According to PBEsol+D3, B2 CsBr (under an applied pressure of 2 GPa) has a volume of 34.2 Å³ per atom. According to DFT-PBEsol, CuAu-ordered Ga<sub>2</sub>PAs (in the unit cell of Al<sub>2</sub>PAs) has a mean distance to the nearest neighbour of 2.400 Å and a mean distance from the Ga site to its 4 nearest neighbours of 2.414 Å. At the DFT-r2SCAN level, Pb<sub>10</sub>S<sub>9</sub>Se [C2/m] (+4.5% strain along [001], no Poisson relaxation) (remark: doubtful: the cells may differ in a second way, such as a distortion that only some of them made, so their differences needn't come from the stated change) shows an energy relative to the unstrained cell of 12.55 meV/atom and a uniaxial stress, positive in tension of 2.776 GPa. According to PET-OMat-S (machine-learned potential), Ga2PSb [Cm] has a volume of 20.7 Å³ per atom. At the PET-MAD-S 1.6+D3(BJ) (machine-learned potential) level, GaTe [R3m] (in the unit cell of GaSe) (remark: without LO-TO splitting) shows a highest zone-center phonon of 340 cm⁻¹. Experimentally, unstrained GaTe (monoclinic layered, C2/m) has a highest zone-centre phonon of 280 cm⁻¹ (300 K, Raman spectroscopy). According to DFT-PBE, NiAs-type MoN has a formation energy of -0.46 eV per atom. Experiment gives MoN (phase not stated) a formation enthalpy of -17 kcal/mol. At the MACE-MPA-0 (machine-learned potential) level, AgLaO<sub>2</sub> [R-3m] shows a formation energy of -2.36 eV per atom. At the PBE+D3(BJ) level, CsCl-type CdSr (remark: without LO-TO splitting) shows a highest zone-center phonon of 108 cm⁻¹. According to SevenNet-l3i5+D3(BJ) (machine-learned potential), Zr<sub>3</sub>Hf<sub>2</sub>O<sub>10</sub> [R-3m] (-1.5% equibiaxial strain in (11-20)) has a volume of 10.8 Å³ per atom. According to DFT-PBEsol, NiTiSi<sub>2</sub> [P4/mmm] (-0.75% equibiaxial strain in (010)) (remark: without LO-TO splitting) has a highest zone-center phonon of 416 cm⁻¹. At the DFT-PBE level, YCo3B2 [P6/mmm] (+3% biaxial strain in the (0001) plane, other dimensions held) shows a density of states within about 0.2 eV of the Fermi level of 0.588 states/eV per atom, an energy relative to the unstrained cell of 26.40 meV/atom and a mean in-plane stress, positive in tension of 12.31 GPa. According to DFT-PBE, TiSiO<sub>4</sub> [F-43m] has a density of 1.834 g/cm³, a mean distance to the nearest neighbour of 1.669 Å and a lattice constant a of 7.973 Å.